Computed values

crystal & space group & system & lab value & method & result \\
\hline
LaScO3 & P-6m2 & at 6 GPa & LaScO3 (Pnma) at ambient pressure: volume 13.31 Å³/atom (diffraction) & rev-vdW-DF2 & average volume per atom 17.7 Å^3/atom \\
GaInN₂ & R3m & - & - & GFN1-xTB (tight binding) & average volume per atom 14.9 Å^3/atom \\
γ-CuTi & - & +3% biaxial strain in the (001) plane & unstrained CuTi (P4/nmm): volume 14.22 Å³/atom (diffraction) & PET-OMat-S (machine-learned potential) & average volume per atom 14.8 Å^3/atom \\
L12 SnPt₃ & Pm-3m & at 9 GPa & - & PBEsol & C44 96.55 GPa; polycrystalline Poisson's ratio ν (Hill average) 0.366; polycrystalline longitudinal sound velocity 4.538 km s⁻¹; transverse wave speed cT in a polycrystalline solid 2.088 km s⁻¹; Debye temperature from elastic constants 280.8 K \\